Calculated properties

According to hybrid DFT (HSE06), cubic ZnAgPdHf [F$\bar{4}$3m, cubic] has a minimum optical phonon frequency ω$_{min}$ at the Γ point (imaginary modes negative) of 92.94 cm⁻¹.

According to hybrid DFT (HSE06), MgSc2Pd3 [P4/mmm] (+3.6% uniaxial strain along [110]) has a minimum optical phonon frequency ω$_{min}$ at the Γ point (imaginary modes negative) of 73.44 cm⁻¹.

At the DFT (PBEsol) level, tetragonal CaKBN$_2$ [I$\bar{4}$m2, tetragonal] shows a minimum optical phonon frequency ω$_{min}$ at the Γ point (imaginary modes negative) of 97.15 cm⁻¹, a relative permittivity ε$_r$ (electronic contribution, averaged over directions) of 3.063 and a directionally averaged long-wavelength refractive index of 1.750.

According to rev-vdW-DF2, tetragonal RhTa$_4$ [I4/m, tetragonal] has a minimum optical phonon frequency ω$_{min}$ at the Γ point (imaginary modes negative) of 128.1 cm⁻¹.

At the SevenNet-0 (machine-learned potential) level, tetragonal CuCaSi$_3$ [I4mm, tetragonal] shows a minimum optical phonon frequency ω$_{min}$ at the Γ point (imaginary modes negative) of -26.72 cm⁻¹.

According to PET-OMat-S (machine-learned potential), Ba2Zn [Amm2] (remark: doubtful: it relaxed to a cell whose proportions differ from the given one's by over 8%) has a minimum optical phonon frequency ω$_{min}$ at the Γ point (imaginary modes negative) of 48.04 cm⁻¹.

According to PET-OMAD-S+D3(BJ) (machine-learned potential), monoclinic BiSbSeTe$_2$ [P2/m, monoclinic] (under uniaxial strain of +1.5% in the [010] direction, other dimensions fixed) has a minimum optical phonon frequency ω$_{min}$ at the Γ point (imaginary modes negative) of 46.24 cm⁻¹.

According to DFT (r2SCAN), CoNiCu [I4mm] has a minimum optical phonon frequency ω$_{min}$ at the Γ point (imaginary modes negative) of 162.9 cm⁻¹.

According to DFT (r2SCAN), tetragonal ordered In$_{0.5}$Al$_{0.5}$P [I$\bar{4}$2d, tetragonal] ((001) in-plane biaxial strain of -1.5%) has a minimum optical phonon frequency ω$_{min}$ at the Γ point (imaginary modes negative) of 84.41 cm⁻¹.

At the PET-OMAD-S (machine-learned potential) level, Ba2Ca2P2O [I4/mmm] shows a minimum optical phonon frequency ω$_{min}$ at the Γ point (imaginary modes negative) of 68.51 cm⁻¹, a lattice thermal conductivity (κ$_{xx}$ + κ$_{yy}$ + κ$_{zz}$)/3 at 300 K of 3.404 W m⁻¹ K⁻¹, a phonon thermal conductivity perpendicular to the c-axis at 300 K of 4.080 W m⁻¹ K⁻¹, a lattice thermal conductivity parallel to c (300 K) of 2.051 W m⁻¹ K⁻¹ and a direction-averaged lattice contribution to the thermal conductivity at 300 K with every element isotopically pure of 3.427 W m⁻¹ K⁻¹.

At the DFT (r2SCAN) level, pyrite-type SiN$_2$ (+0.5% uniaxial deformation along [110]) shows a minimum optical phonon frequency ω$_{min}$ at the Γ point (imaginary modes negative) of 416.4 cm⁻¹, a relative permittivity ε$_r$ (electronic contribution, averaged over directions) of 5.215 and a directionally averaged long-wavelength refractive index of 2.284.

According to GFN1-xTB (tight binding), trigonal Pt$_2$TiS$_2$Se$_4$ [P3m1, trigonal] ((0001) in-plane biaxial strain of -1%) (remark: doubtful: it relaxed to a cell whose proportions differ from the given one's by over 8%) has a minimum optical phonon frequency ω$_{min}$ at the Γ point (imaginary modes negative) of -47.49 cm⁻¹.

At the DFT (PBEsol) level, KPdS6Br [P312] shows a minimum optical phonon frequency ω$_{min}$ at the Γ point (imaginary modes negative) of -286.3 cm⁻¹.

According to DFT (r2SCAN), tetragonal Co$_2$BaGe$_2$ [I4/mmm, tetragonal] has a minimum optical phonon frequency ω$_{min}$ at the Γ point (imaginary modes negative) of 101.7 cm⁻¹.

At the SevenNet-0 (machine-learned potential) level, K2YInO4 [P2/m] shows a minimum optical phonon frequency ω$_{min}$ at the Γ point (imaginary modes negative) of 98.28 cm⁻¹.

According to hybrid DFT (HSE06), Mg2CoZn2In [C2/m] has a minimum optical phonon frequency ω$_{min}$ at the Γ point (imaginary modes negative) of 48.03 cm⁻¹.

According to MACE-MPA-0 (machine-learned potential), tetragonal Fe$_2$BaC$_2$ [I4/mmm, tetragonal] ((001) in-plane biaxial strain of -1.5%) has a minimum optical phonon frequency ω$_{min}$ at the Γ point (imaginary modes negative) of 54.47 cm⁻¹.

According to DFT (PBEsol), Cu2ZnSnSe2Te2 [Fmm2] has a minimum optical phonon frequency ω$_{min}$ at the Γ point (imaginary modes negative) of 50.67 cm⁻¹, a lattice thermal conductivity (κ$_{xx}$ + κ$_{yy}$ + κ$_{zz}$)/3 at 300 K of 6.887 W m⁻¹ K⁻¹ and a direction-averaged lattice contribution to the thermal conductivity at 300 K with every element isotopically pure of 7.001 W m⁻¹ K⁻¹.

At the DFT (r2SCAN) level, tetragonal Zn$_2$LaMg$_2$ [I4/mmm, tetragonal] shows a minimum optical phonon frequency ω$_{min}$ at the Γ point (imaginary modes negative) of 96.20 cm⁻¹.

At the SevenNet-0 (machine-learned potential) level, orthorhombic Al$_2$Cu$_3$Ni [Cmmm, orthorhombic] shows a minimum optical phonon frequency ω$_{min}$ at the Γ point (imaginary modes negative) of 113.2 cm⁻¹.

At the hybrid DFT (HSE06) level, BaMgH2O2At2 [Cm] shows a minimum optical phonon frequency ω$_{min}$ at the Γ point (imaginary modes negative) of 31.23 cm⁻¹.

According to PET-OMAD-S+D3(BJ) (machine-learned potential), beta-V$_2$O$_5$ ((001) in-plane biaxial strain of -1.2%) has a minimum optical phonon frequency ω$_{min}$ at the Γ point (imaginary modes negative) of 102.8 cm⁻¹.

According to hybrid DFT (HSE06), cubic Hf$_3$CuN$_4$ [Pm$\bar{3}$m, cubic] has a minimum optical phonon frequency ω$_{min}$ at the Γ point (imaginary modes negative) of 97.37 cm⁻¹.

At the PET-MAD-S 1.6 (machine-learned potential) level, ZnHfO3 [R-3] shows a minimum optical phonon frequency ω$_{min}$ at the Γ point (imaginary modes negative) of 114.1 cm⁻¹, a lattice thermal conductivity (κ$_{xx}$ + κ$_{yy}$ + κ$_{zz}$)/3 at 300 K of 4.663 W m⁻¹ K⁻¹, a phonon thermal conductivity perpendicular to the c-axis at 300 K of 4.805 W m⁻¹ K⁻¹, a lattice thermal conductivity parallel to c (300 K) of 4.380 W m⁻¹ K⁻¹ and a direction-averaged lattice contribution to the thermal conductivity at 300 K with every element isotopically pure of 4.683 W m⁻¹ K⁻¹.

According to CHGNet 0.3.0 (machine-learned potential), beta-AgMgSb [P4/nmm, tetragonal] ((100) in-plane biaxial strain of +2.25%) has a minimum optical phonon frequency ω$_{min}$ at the Γ point (imaginary modes negative) of 41.77 cm⁻¹.

According to DFT (PBEsol), stannite HgCu$_2$GeS$_4$ ((110) in-plane biaxial strain of +0.5%) has a minimum optical phonon frequency ω$_{min}$ at the Γ point (imaginary modes negative) of 44.69 cm⁻¹.

According to DFT (LDA), HP1-SiS2 [P21/c] (at 4 GPa) has a minimum optical phonon frequency ω$_{min}$ at the Γ point (imaginary modes negative) of 91.86 cm⁻¹.

Experimentally, unstrained VYO4 (I41/amd) has a size of the birefringence of 0.2225 (single crystal, at 633 nm, 298 K). Experimentally, unstrained VYO4 (zircon type, I41/amd) has a refractive index of 1.98 (at 589 nm, synthetic). According to DFT (r2SCAN), zircon-type VYO$_4$ ((001) plane strained biaxially by -4.5%, remaining dimensions unchanged) has a minimum optical phonon frequency ω$_{min}$ at the Γ point (imaginary modes negative) of -107.3 cm⁻¹, a relative permittivity ε$_r$ (electronic contribution, averaged over directions) of 4.128, a directionally averaged long-wavelength refractive index of 2.032 and a linear birefringence (e-ray index minus o-ray index) of 0.179.

According to DFT (PBEsol), ZrSi2 [Cmcm] (+1.5% uniaxial strain along [100]) has a minimum optical phonon frequency ω$_{min}$ at the Γ point (imaginary modes negative) of 152.7 cm⁻¹.

In experiments on Ga2O3 (R-3c), the refractive index is 2.01 (film, 269 nm, at 633 nm, spectroscopic ellipsometry). In experiments on unstrained Ga2O3 (α, corundum, R-3c), the electronic permittivity is 3.69. At the DFT (PBEsol) level, α-Ga$_2$O$_3$ [R$\bar{3}$c, rhombohedral] ((10$\bar{1}$0) in-plane biaxial strain of -1.2%) shows a minimum optical phonon frequency ω$_{min}$ at the Γ point (imaginary modes negative) of 156.2 cm⁻¹, a relative permittivity ε$_r$ (electronic contribution, averaged over directions) of 4.396 and a directionally averaged long-wavelength refractive index of 2.097.

According to DFT (PBEsol), Cs2MgPbS4 [I-42m] has a minimum optical phonon frequency ω$_{min}$ at the Γ point (imaginary modes negative) of 47.23 cm⁻¹, a relative permittivity ε$_r$ (electronic contribution, averaged over directions) of 5.005 and a directionally averaged long-wavelength refractive index of 2.237.

At the DFT (r2SCAN) level, tetragonal Ni$_2$YGeAs [I4mm, tetragonal] shows a minimum optical phonon frequency ω$_{min}$ at the Γ point (imaginary modes negative) of 76.52 cm⁻¹.